Benchmark for C19H17NO3 (P-1)

Volume
- calculated, r2SCAN+rVV10: 9.13 Å³/atom
- experiment: 9.63 Å³/atom (296 K, diffraction)